Simulation summary

purple plague (AuAl2) in Fm-3m, +1.5% uniaxial strain along [001] | DFT (r2SCAN) | softest optical mode frequency at q = 0 (negative if unstable) 228.7 cm-1
bcc Ta, at a pressure of 2 GPa | PET-MAD-S 1.6 (machine-learned potential) | volume 17.9 Å³/atom; vs measured: Ta (Im-3m) at ambient pressure: volume 18.01 Å³/atom (diffraction)
rhombohedral ordered HgSe0.5Te0.5 in R3m | DFT (PBE) | volume 34.0 Å³/atom
tetragonal LuTaS4 in P-4m2 | SevenNet-0 (machine-learned potential) | GH 26.79 GPa | VRH Young's modulus 74.40 GPa | elastic constant C11 156.9 GPa | elastic constant C12 110.5 GPa | elastic constant C13 72.54 GPa | elastic constant C33 176.5 GPa
MoSSe, sheet, -1% biaxial strain in its plane | DFT (PBEsol) | conduction band minimum below the vacuum level 3.94 eV
rhombohedral LaYAl2O6 in R32 | DFT (PBEsol) (remark: doubtful) | hole eff. mass (directional harmonic avg.) 1.007 m0
hexagonal HfRe2 in P6_3/mmc, biaxial ε∥ = -0.75%, (0001) plane | DFT (r2SCAN) | DOS within ~0.4 eV of EF 0.772 states/eV per atom | strain energy 2.757 meV per atom | average of the two in-plane principal stresses (tension taken as positive) -3.438 GPa
monoclinic GeSi2N4 in Pm, +1% axial strain in the [100] direction | GFN1-xTB (tight binding) (remark: doubtful) | electron effective mass m* 1.26 m0
tetragonal Hf2MoTiO8 in P-4m2 | DFT (PBEsol) | formation energy per atom -2.97 eV/atom
tetragonal ordered Mg2Si0.5Ge0.5 in P4/mmm, +3% axial strain in the [100] direction | DFT (PBE) | c lattice constant 6.350 angstrom | theoretical density 2.477 g/cm³ | ⟨dNN⟩ 2.755 angstrom | shortest Ge nearest-neighbour distance 2.760 angstrom | distance from germanium to the furthest atom in its first coordination sphere 2.816 angstrom | average strain perpendicular to the loading direction -0.537 %
Ni2InAl3 in Fmm2 | MACE-MPA-0 (machine-learned potential) (remark: without LO-TO splitting) | highest phonon wavenumber at q = 0 (without LO–TO splitting) 298 cm-1
monoclinic LaAlTa2O8 in C2 | DFT (PBE) | lattice parameter a 6.670 angstrom | cell length b 11.81 angstrom | c lattice constant 4.978 angstrom | theoretical density 6.719 g/cm³ | ⟨dNN⟩ 1.935 angstrom | lattice angle β of the conventional cell 124.3 °
Li2ClI in R-3m | DFT (PBE) | calculated smallest direct gap 3.386 eV
tetragonal ordered PbZr0.5Ti0.5O3 in P4mm, biaxial ε∥ = -1.5%, (001) plane | DFT (PBEsol) | lattice parameter a 5.545 angstrom | c lattice constant 4.382 angstrom | theoretical density 8.006 g/cm³ | ⟨dNN⟩ 2.024 angstrom | shortest O nearest-neighbour distance 1.751 angstrom | distance from oxygen to the furthest atom in its first coordination sphere 2.067 angstrom
Mg2Zn3O5 in Imm2, -0.75% biaxial strain in the (001) plane | PET-OMAD-S (machine-learned potential) | volume 11.8 Å³/atom
trigonal YBiGaN3 in P3m1 | DFT (LDA) | hole eff. mass (directional harmonic avg.) 0.283 m0
monoclinic Ga5BP6 in Cm | HSE06@PBE | calculated bandgap energy 1.87 eV
trigonal ordered Hg0.5Zn0.5S in P3m1 | r2SCAN+D3(BJ) (remark: doubtful: it includes the strain energy of another functional's geometry) | formation energy per atom -0.61 eV/atom
rock-salt SrO, at a pressure of 2 GPa | rigid-ion Morse (force field) | volume 16.6 Å³/atom; vs measured: SrO (Fm-3m) at ambient pressure: volume 17.19 Å³/atom (298 K, diffraction)
cubic AgPO3 in Fd-3m | DFT (r2SCAN) | volume 9.7 Å³/atom; vs measured: AgPO3 (P21/c): volume 13.24 Å³/atom (293 K, diffraction)
trigonal Sn4Ge2SeTe5 in P3m1, biaxial ε∥ = +3%, (0001) plane | DFT (PBEsol) | strain energy 11.52 meV per atom | average of the two in-plane principal stresses (tension taken as positive) 2.101 GPa
K2PtCl4 in P4/mmm | hybrid DFT (HSE06) | calculated smallest direct gap 3.410 eV
monoclinic H2CdSnO4 in Pm | DFT (PBEsol) (remark: doubtful) | hole eff. mass (directional harmonic avg.) 2.051 m0
cubic In4N3P in P-43m | r2SCAN+D3(BJ) | volume 17.6 Å³/atom
Ti2W3 in Fmmm, -2.25% biaxial strain in the (010) plane, other dimensions held | PBE+D3(BJ) | DOS within ~0.2 eV of EF 1.039 states/eV per atom | strain energy 25.96 meV per atom | average of the two in-plane principal stresses (tension taken as positive) -12.54 GPa
Hf3Se5Te, sheet | DFT (PBE) | ionization potential 5.32 eV
tetragonal ordered PbSr0.5Ca0.5Ti2O6 in I4/mmm | SevenNet-0 (machine-learned potential) (remark: without LO-TO splitting) | highest phonon wavenumber at q = 0 (without LO–TO splitting) 798 cm-1
orthorhombic Ti2GeO6 in C222, +2.4% strain along [100], no Poisson relaxation | DFT (PBEsol) | strain energy 3.169 meV per atom | σ_uniaxial (tensile > 0) 2.571 GPa
monoclinic NaTlSb2Se4 in C2/m, +2% strain along [001], no Poisson relaxation | DFT (PBE) | strain energy 1.922 meV per atom | σ_uniaxial (tensile > 0) 1.035 GPa
trigonal ordered Ga0.5Al0.5N in P3m1 | DFT (r2SCAN) | volume 10.9 Å³/atom
orthorhombic ordered Cd0.25Hg0.75S0.75Se0.25 in Amm2 | DFT (r2SCAN) | GH 14.61 GPa | VRH Young's modulus 40.35 GPa | ν (Hill average) 0.381 | polycrystalline P-wave velocity 3.314 km/s | transverse acoustic velocity vT in polycrystalline form 1.454 km/s | ΘD (elastic) 163.5 K
monoclinic ordered Ta0.5Nb0.5Re in C2/m | DFT (PBEsol) | formation energy per atom -0.17 eV/atom